## yttrium thorium hydride YTh₂H₆ (Immm, orthorhombic)
DFT (PBEsol) results
bulk modulus: 94 GPa

## RaBa2SrCe4As8 (C2/m)
DFT (r2SCAN) results
V/N: 30.9 Å³/atom

## ruthenium silicide RuSi₂ (Cmce, orthorhombic), (110) slab
DFT (r2SCAN) results
work function Φ: 4.96 eV

## scandium indium oxide Sc₃In₅O₁₂ (R3̄, rhombohedral), temperature: 300
Boltzmann equation in r2SCAN results
r²SCAN-calculated mean κph at 300 K: 8.7 W/m-K
κ_lat along the lowest-conductivity axis (T = 300 K, BTE, r²SCAN): 8.63 W/m-K
lattice thermal conductivity anisotropy ratio κ_max/κ_min at 300 K (BTE, r2SCAN): 1.02
average relative linewidth ⟨Γ/ω⟩ at 300 K from the r2SCAN phonon Boltzmann equation: 1.58 %
r2SCAN BTE coherent share of κ_lat at 300 K: 7.61 %

## V₂CoK₂RbO₈ (P3̄m1, trigonal), without spin polarization
r2SCAN+rVV10 results
V/N: 13.9 Å³/atom

## NaVO2 (R-3m)
DFT (r2SCAN) results
maximum local magnetic moment: 1.46 μB
volume magnetization μ0M: 0.00 T
energy change from FM to the most stable non-FM ordering: -50 meV per magnetic atom
measured: NaVO2 (C2/m): ordered moment = 0.98 μB (powder, for V)

## V₂Sc₂Ag₂CaSiO₁₂ (I4₁/acd, tetragonal)
DFT (r2SCAN) results
V/N: 12.3 Å³/atom

## CuNb2O6 (I222)
DFT (r2SCAN) results
modulus of rigidity: 81 GPa
E: 209 GPa

## Gd-Mn-Ni-Cu compound Gd₂Mn₂Ni₅Cu₃ (P2/m, monoclinic)
DFT (r2SCAN) results
maximum local magnetic moment: 7.16 μB
volume magnetization μ0M: 0.39 T
unsigned degree of spin polarisation at EF: 40 %
energy change from FM to the most stable non-FM ordering: -80 meV per magnetic atom

## rubidium iron chromium oxide Rb₄FeCrO₈ (Pmn2₁, orthorhombic)
r2SCAN+U results
bulk modulus: 29 GPa

## Li-Pd-Ga compound LiPd₂Ga (I4/mmm, tetragonal), (213) slab
DFT (r2SCAN) results
γ_surf: 1.24 J/m^2

## BP₃O₆N₂ (P1, triclinic)
DFT (r2SCAN) results
formation enthalpy: -1.87 eV/atom

## SiAs₂S₄ (C2, monoclinic)
DFT (r2SCAN) results
ε_elec from r2SCAN: 5.86

## Ti₁₀Co₂N₅I₃ (P4̄m2, tetragonal)
DFT (PBEsol) results
calculated density: 5.23 g/cc
E_compound − E_competing phases: 140 meV atom⁻¹
Fermi-level density of states: 0.64 per eV per atom

## cadmium antimonide CdSb₂ (I4₁22, tetragonal), temperature: 300, carriers: holes, doping: 19
phonons at Γ and the response to a field (r2SCAN+rVV10) results
static dielectric constant εs (AMSET input): 26.5
effective polar phonon energy: 9 meV

## YTe₂Se (Cmcm, orthorhombic)
vdW-DF3-opt2 results
calculated band gap Eg: 0.00 eV

## Ti₃SiB₄ (P6̄m2, hexagonal)
DFT (PBEsol) results
magnetic moment per atom: 0.00 μB per atom

## AlNaKRbH₂F₄ (P4₂/mmc, tetragonal)
DFT (r2SCAN) results
bulk modulus: 43 GPa

## vanadium tungsten oxide VW₆O₁₂ (R3̄, rhombohedral)
DFT (r2SCAN) results
V/N: 12.9 Å³/atom

## Fe2GaAs2 (Pm)
DFT (r2SCAN) results
calculated density: 5.96 g/cc
E_compound − E_competing phases: 263 meV atom⁻¹
E_coh: 3.55 eV/atom
Fermi-level density of states: 0.45 per eV per atom

## rubidium indium phosphide RbInP (C2/m, monoclinic)
ensemble Monte Carlo (on r2SCAN's valleys corrected by HSE06) results
remark: with couplings borrowed from higher states, with the atoms held under strain, still rising where the simulation ends
electron vd,max: 1.13 10⁷ cm/s

## MgPo (F-43m), temperature: 300
DFT (r2SCAN) results
κL along c at 300 K (r2SCAN-BTE): 10.25 W/m-K

## RbSrBiO3 (P213)
DFT (r2SCAN) results
calculated density: 5.31 g/cc
E_compound − E_competing phases: 115 meV atom⁻¹
E_coh: 4.10 eV/atom

## CaNaKSiS₄ (Cc, monoclinic)
hybrid DFT (HSE06) results
calculated direct band gap: 4.21 eV
calculated density: 2.29 g/cc
E_compound − E_competing phases: 21 meV atom⁻¹